Simulation summary

HfZr₂TiN₄ (C2/m), +2% axial strain in the [001] direction
functional: r²SCAN
calculated VBM–CBM gap: 0.00 eV

Hf₄Zr₂SiGeO₁₆ (P4̄m2)
functional: HSE06@PBE
calculated VBM–CBM gap: 5.64 eV

Sn₂WCrS₈, 2D slab, ε_biax = +3% in plane
functional: PET-OMat-S (machine-learned potential)
strain energy E_s: 7.608 meV per atom
mean in-plane 2D stress (positive = tensile): 1.484 N/m

ordered In₀.₃₇₅Al₀.₆₂₅N (Cm)
functional: GGA-PBEsol
⟨d⟩ from the N site to its 4 NNs: 1.999 angstrom

TlAgI₂ (P4/mmm)
functional: GGA-PBEsol
calculated VBM–CBM gap: 0.27 eV

TaNbMo₄P₆ (Cm), biaxial ε_∥ = -1.5%, (100) plane
functional: PET-OMAD-S (machine-learned potential)
average volume per atom: 14.3 Å³/atom

face-centered cubic titanium
functional: LDA
near-Fermi-level density of states (DOS, window half-width ≈ 0.2 eV): 1.584 states/eV per atom
mean magnitude of the group velocity on the Fermi surface: 3.790 10⁵ m/s
shear modulus (VRH average): 34.95 GPa
VRH-averaged elastic modulus E: 95.66 GPa
single-crystal elastic constant C11: 144.6 GPa
single-crystal elastic constant C12: 109.6 GPa
measured: Ti (hcp, P63/mmc): Young's modulus 110 GPa; Ti (hexagonal, P63/mmc): shear modulus 44 GPa

Au₂CuInSn₄ (P2/m), +1.5% axial strain in the [100] direction
functional: r²SCAN
calculated VBM–CBM gap: 0.00 eV

Ge₂MoCrTe₆, 2D slab, +2% in-plane uniaxial strain perpendicular to the shortest lattice vector
functional: GGA-PBE
average nearest-neighbor distance ⟨d_NN⟩: 2.626 angstrom
thickness t measured between outermost atomic centres: 3.457 angstrom
minimum first-shell coordination distance d_min of Cr: 2.781 angstrom
distance from chromium to the furthest atom in its first coordination sphere: 2.797 angstrom
resulting in-plane strain in the transverse direction: -0.474 %

ordered SnS₁.₂₅Se₀.₇₅ (Cm)
functional: GGA-PBE
remark: doubtful
harmonic mean of the directional hole effective masses: 0.766 mₑ

In₅ScN₆ (R3)
functional: SevenNet-l3i5 (machine-learned potential)
average volume per atom: 15.8 Å³/atom

Mo₂RhPt (Pmm2), biaxial ε_∥ = +0.8%, (100) plane
functional: MACE-MPA-0 (machine-learned potential)
average volume per atom: 15.1 Å³/atom

Ga6PAs5 (Cm), -2.25% biaxial strain in the (001) plane, other dimensions held
functional: GFN1-xTB (tight binding)
strain energy E_s: 10.56 meV per atom
average in-plane normal stress (+ tensile, − compressive): -3.420 GPa

TiSi₂O₆ (C222), biaxial ε_∥ = -0.75%, (001) plane
functional: GGA-PBEsol
remark: without LO-TO splitting
highest phonon wavenumber at q = 0 (without LO–TO splitting): 1157 cm-1

Cs₂PbSnI₆ (P4/mmm)
functional: MS2
remark: doubtful: it includes the strain energy of another functional's geometry
heat of formation: -1.12 eV atom⁻¹

KNa₂SbI₆ (P4/m)
functional: GGA-PBE
average volume per atom: 47.4 Å³/atom

ordered Ga₀.₇₅Al₀.₂₅P (R3m), under +2.25% shear between [11̄00] and [112̄0]
functional: GGA-PBEsol
strain energy E_s: 1.780 meV per atom
shear stress τ: 1.254 GPa

SnGeBi4Te8, sheet, +1.2% biaxial strain in its plane
functional: HSE06@PBE
calculated VBM–CBM gap: 0.94 eV

ScTiAl2O6 (I-42m), at 5 GPa
functional: CHGNet 0.3.0 (machine-learned potential)
average volume per atom: 9.2 Å³/atom

GePbC₂ (P6̄m2)
functional: rVV10
lowest q = 0 optical phonon frequency ν_opt (minus sign if imaginary): -264.4 cm-1

BaYMn2O5 (P4/mmm), +2.4% uniaxial strain along [001], other dimensions held
functional: GGA-PBEsol
remark: not the ground state
near-Fermi-level density of states (DOS, window half-width ≈ 0.2 eV): 0.254 states/eV per atom
spin polarization P close to the Fermi level: 27.25 %
max. atomic spin moment m_s: 3.658 Bohr magnetons
strain energy E_s: 2.047 meV per atom
axial stress under uniaxial loading (tensile positive): 2.889 GPa
measured: unstrained BaYMn2O5 (P4/nmm): ordered moment 2.91 μB (for Mn, powder neutron diffraction)

RbNaCO₃ (P3m1), -1% axial strain in the [0001] direction
functional: HSE06@PBE
calculated VBM–CBM gap: 4.76 eV

In₂Ga₂SSe₃, 2D slab
functional: GGA-PBE
remark: doubtful
IP: 6.13 eV

SnSi₂O₆ (C222), same cell size and shape as GeSi₂O₆
functional: GGA-PBEsol
remark: doubtful
harmonic mean of the directional hole effective masses: 2.117 mₑ

tin(IV) selenide, 2D slab, ε_biax = +1.5% in plane
functional: GGA-PBE
lowest q = 0 optical phonon frequency ν_opt (minus sign if imaginary): 104.0 cm-1

LiNiGa₂ (Fm3̄m)
functional: GGA-PBEsol
single-crystal elastic constant C44: 90.99 GPa
Poisson's ratio (Hill): 0.281
longitudinal sound velocity v_l (polycrystalline): 5.106 km/s
v_t (polycrystal): 2.816 km/s
Θ_D (elastic): 402.4 K

rock-salt germanium monoselenide (Fm3̄m)
functional: rSCAN
average volume per atom: 22.1 Å³/atom
measured: GeSe (Pnma): volume 22.91 Å³/atom (diffraction)

zinc-blende indium(III) antimonide (F4̄3m)
functional: GGA-PBE
heat of formation: -0.12 eV atom⁻¹
measured: formation enthalpy -30.5 kJ/mol (cubic, 298 K)

PbSi3C6 (R3m)
functional: LDA
remark: doubtful: it includes the strain energy of another functional's geometry
heat of formation: 1.01 eV atom⁻¹

ordered Sn₀.₇₅Ge₀.₂₅O₂ (Immm), under +1.5% shear between [010] and [100]
functional: PET-OMat-S (machine-learned potential)
strain energy E_s: 0.881 meV per atom
shear stress τ: 1.567 GPa

Hf₃ZrS₇Se (Cm), uniaxially strained by +2.4% along [010], zero transverse strain
functional: PBE+D3(BJ)
calculated smallest valence-to-conduction band gap at the same k-point: 0.876 eV

GaB₃N₃P (Pmm2), at 2 gigapascals
functional: rev-vdW-DF2
calculated smallest valence-to-conduction band gap at the same k-point: 1.580 eV